TaNbCo6 in P4/mmm, neutral Nb vacancy, 32-atom cell, from the pure elements by SevenNet-0 (machine-learned potential) -> formation energy 2.57 eV
RuTi in Pm-3m, no. 221, (110) facet, 8.6 Å film by PBEsol -> work function 4.64 eV
alpha-cristobalite silica, (001) facet, 7.0 Å film by MACE-MPA-0 (machine-learned potential) -> surface energy 1.91 J/m2; vs measured: SiO2 (amorphous): mean surface energy = 0.259 J/m² (296 K, surface in air, HF solution calorimetry)
BaSrCd2 in Fm-3m, no. 225 by PBE+D3 -> density of states within about 0.4 eV of the Fermi level 0.774 states/eV per atom, highest zone-centre vibration of the computed cell 95.69 cm⁻¹, energy of mixing from SrCd and BaCd in the Pm-3m structure 2.829 meV/atom
Sc3BIn in R-3m, no. 166, boron-site nitrogen, 1 in 7 by MACE-MPA-0 (machine-learned potential) -> substitution energy -3.60 eV
ScNi6C2Te2 in Pm, no. 6 by PBE -> density of states within about 0.4 eV of the Fermi level 0.559 states/eV per atom
TaVO5 in P21/m by CHGNet 0.3.0 (machine-learned potential) -> volume 13.4 Å³/atom; vs measured: TaVO5 (Pnma): volume = 16.19 Å³/atom (diffraction)
MgCd3, (0001) film, about 10 Å thick by PBE -> density of states within about 0.2 eV of the Fermi level 0.367 states/eV per atom
Al3SbAs2 in Cmc21 by PBEsol -> mean electronic relative permittivity 10.50
Mg4ZnS5 in C2/m, no. 12, (100) facet, 5.3 Å film by PBE -> surface energy 0.95 J/m2
Ni6In2BiSb in Pmm2, no. 25 by PET-OMat-S (machine-learned potential) -> bulk modulus 117 GPa
Sb3As in R3m, no. 160 by AM05 -> volume 28.3 Å³/atom
tetragonal strontium titanate in I4/mcm, no. 140 by PBE -> formation energy -3.15 eV/atom; vs measured: SrTiO3 (Pm-3m): formation enthalpy = -1680.7 kJ/mol (298 K)
MoCoSi in F-43m, no. 216, silicon-site aluminum, 25% Al by WC -> net spin moment of the cell 0.000 μB, largest spin moment on one atom 0.000 μB
ZrSnSe4 in P2/m, no. 10 by LDA -> formation energy -0.83 eV/atom
Sc2GaN3 in I4/mmm, no. 139, (001) facet, 6.6 Å film by PET-OMAD-S+D3(BJ) (machine-learned potential) -> surface energy 1.72 J/m2
YMn6SnSi3Ge2 in P-6m2 by MACE-MPA-0 (machine-learned potential) -> shear modulus (Hill average) 78.18 GPa, Young's modulus (Hill average) 191.2 GPa, highest zone-centre vibration of the computed cell 344.7 cm⁻¹, energy of mixing from YMn6Sn4Ge2 and YMn6Si4Ge2 in the P6/mmm structure 48.54 meV/atom, Poisson's ratio (Hill average) 0.223, longitudinal speed of sound in a polycrystal 5.717 km/s
Au2Bi in Fd-3m, no. 227, bismuth-site germanium, 1 in 8 by PBEsol -> lattice constant a 7.911 Å, mean distance from the doped site to its 16 nearest neighbours 3.279 Å, change in volume per atom -1.096 %
BaScO2I in Cmcm, (100) surface, 6.0 Å film by revPBE (remark: doubtful: it includes the strain energy of another functional's geometry) -> surface energy 0.77 J/m2
MoSSe in Cm, no. 8 by HSE06@PBE -> calculated band gap 1.31 eV; vs measured: MoSSe (P3m1): band gap = 1.96 eV (film, 1 layer, 13 K, scanning tunnelling spectroscopy)
ZnSnBr6 in R3, sheet, 2 layers by PET-OMAD-S+D3(BJ) (machine-learned potential) -> cleavage energy 0.31 J/m2
γ-indium monoselenide by HSE06 -> calculated band gap 1.03 eV; vs measured: band gap = 1.25 eV (γ, single crystal, 298 K, PL peak energy, exfoliated multilayer flake about 20 nm thick, photoluminescence)
Mg3CdZn2O6 in P3m1, neutral O vacancy (site 6 of 6), 36-atom cell by PBE -> calculated widest gap near the Fermi level 0.351 eV, calculated gap between filled and empty levels 0.351 eV
IrCu2 in P-3m1, no. 164, neutral interstitial nitrogen, under -1.5% of biaxial strain in the (0001) plane ({111} on the underlying cubic axes), 27-atom cell, Cu-rich by PBE -> formation energy 2.33 eV